When 36H-silicon carbide is calculated with PBEsol (remark: without LO-TO splitting), the ω$_{max}$(Γ) is 949 1/cm. When SiC (3C (zinc blende), F-43m) is measured, the highest zone-centre phonon is 797.5 cm⁻¹ (292 K, FTIR reflectance). When RuIn$_{3}$ [P4$_{2}$/mnm] is calculated with r2SCAN, the formation energy per atom is -0.2 eV atom⁻¹. We ran r2SCAN on Cs$_{2}$MnFeC$_{6}$N$_{6}$ [Fm-3m] and found that its formation energy per atom is -0.3 eV atom⁻¹. When MoP2 [C2/m] (-2.4% uniaxial strain along [001]) is calculated with r²SCAN+SOC, the cell volume per atom is 15 Å³/atom. We ran PBEsol on Cd2HgZnS4 [Pm] (+1.5% biaxial strain in the (001) plane) and found that its conduction-band effective mass is 0.09 mₑ. When ordered ZnSe$_{0.2}$Te$_{0.8}$ [I-4m2] is calculated with r2SCAN, the bulk modulus is 52 GPa. When Ta$_{5}$Al [C2/m] is calculated with r2SCAN, the cell volume per atom is 18 Å³/atom. When Rh3IrAl4 [P4/mmm] (-2% biaxial strain in the (110) plane) is calculated with r2SCAN, the strain component in the direction normal to (110) is 1.468 %. When Ti2Rh2MgZn [C2/m] is calculated with r2SCAN, the formation energy per atom is -0.6 eV atom⁻¹. When Na$_{3}$Ag$_{3}$Bi$_{2}$ [R-3m] is calculated with mBEEF, the theoretical E$_{gap}$ is 0.2 eV. We ran r2SCAN on MoAgCl$_{6}$ [R-3] (+2% uniaxial strain along [1-100]) and found that its theoretical E$_{gap}$ is 0.0 eV. When IrN2 [P21/c] (-0.75% biaxial strain in the (100) plane) is calculated with HSE06, the theoretical E$_{gap}$ is 1.1 eV. We ran PBEsol on PbZn2SnSe4 [Pmmm] and found that its cell volume per atom is 23 Å³/atom. When C$_{6}$H$_{22}$N$_{2}$O$_{6}$P$_{2}$ [P2$_{1}$/c] is calculated with r²SCAN+D3(BJ), the unit cell dimension a is 4.891 angstrom, the cell parameter along the b axis is 8.748 angstrom, the unit-cell parameter c is 14.93 angstrom, the volumetric mass density is 1.519 g/cc, the nearest-neighbor distance averaged over all atoms is 1.148 angstrom and the β (conventional cell) is 106.5 degrees. We ran PBEsol on ScHOSe [P2$_{1}$/m] (on the lattice of LuHOSe) and found that its directionally averaged hole effective mass (harmonic mean) is 0.678 mₑ, its arithmetic mean of the Voigt and Reuss shear moduli is 24.87 GPa, its E$_{Hill}$ is 63.41 GPa, its Poisson's ratio ν$_{H}$ in the Hill approximation is 0.275 and its polycrystalline longitudinal sound velocity is 4.603 km s⁻¹. We ran HSE06 on cubic double perovskite CdWSr₂O₆ [#225] and found that its theoretical E$_{gap}$ is 4.5 eV. We ran HSE06 on TiPtS$_{2}$Se$_{2}$ [P-3m1] (-1.5% biaxial strain in the (11-20) plane) and found that its theoretical E$_{gap}$ is 0.2 eV. When TaSe5 [Cmcm] (-1% biaxial strain in the (100) plane) is calculated with HSEsol, the N(E) within ~0.4 eV of E$_{F}$ is 0.271 states/eV per atom. We ran PBEsol on Ir$_{3}$Sn$_{4}$ [C2/m] (-1.2% uniaxial strain along [100]) and found that its cell volume per atom is 20 Å³/atom. We ran rMS-RPBEl on TaNbAu$_{8}$Ag$_{2}$ [P4/mmm] (-1.5% uniaxial strain along [001]) and found that its theoretical E$_{gap}$ is 0.0 eV. When YSc$_{2}$GaN$_{4}$ [Pmmm] is calculated with r2SCAN, the formation energy per atom is -1.6 eV atom⁻¹. We ran r2SCAN on Pt$_{5}$CuP [P4/mmm] (on the lattice of Pt5AgP) and found that its single-crystal elastic constant C33 is 254.0 GPa, its single-crystal elastic constant C44 is 48.51 GPa, its Poisson's ratio ν$_{H}$ in the Hill approximation is 0.361, its polycrystalline longitudinal sound velocity is 3.993 km s⁻¹, its speed of sound (shear waves, polycrystal) is 1.860 km s⁻¹ and its θ$_{D}$ from elastic constants is 249.9 K. We ran r2SCAN on Ti$_{6}$Y$_{2}$N [P-3m1] (at 3 GPa) and found that its unit cell dimension a is 6.316 angstrom, its unit-cell parameter c is 4.762 angstrom, its volumetric mass density is 4.835 g/cc, its nearest-neighbor distance averaged over all atoms is 2.281 angstrom, its shortest Y–X distance (X in the first shell) is 3.067 angstrom and its maximum distance from Y to its first-shell neighbors is 3.161 angstrom. When Co$_{2}$CuSi$_{2}$ [R3m] is calculated with HSE06, the N(E) within ~0.2 eV of E$_{F}$ is 0.223 states/eV per atom. We ran BEEF-vdW on CoPtAl2 [P1] and found that its N(E) within ~0.4 eV of E$_{F}$ is 0.587 states/eV per atom, its spin polarization near the Fermi level is -23.61 % and its maximum atom-resolved spin moment is 0.681 μB. When LaYBi2 [P4/mmm] is calculated with PBEsol, the ⟨v$_{F}$⟩ is 5.105 10⁵ m/s. When BaSrAgP [F-43m] is calculated with PBEsol (remark: without LO-TO splitting), the ω$_{max}$(Γ) is 140 1/cm. We ran PBEsol on Cd$_{2}$LuSbO$_{6}$ [C2/m] and found that its formation energy per atom is -1.9 eV atom⁻¹. When AsCl$_{5}$ (arsenic pentachloride) [C2/m] (at 1 GPa) is calculated with PET-OMAD-S+D3(BJ) (machine-learned potential), the cell volume per atom is 23 Å³/atom. We ran BLYP on AgMnSe$_{2}$ [R3m] (remark: doubtful: it includes the strain energy of another functional's geometry) and found that its formation energy per atom is -0.2 eV atom⁻¹. We ran PBEsol on FeCo2Ni [I-4m2] (+1.6% biaxial strain in the (001) plane) and found that its orbital magnetic moment μ$_{L}$ of the most magnetic species is 0.050 μB, its E$_{strained}$ − E$_{unstrained}$ is 3.921 meV atom⁻¹ and its ⟨σ$_{∥}$⟩ (tension positive) is 3.818 GPa. We ran MS-PBEl on 1T-vanadium ditelluride (spins alternating (10-10) planes) (remark: doubtful: it includes the strain energy of another functional's geometry) and found that its relative energy vs. FM start is -44.72 meV per V atom.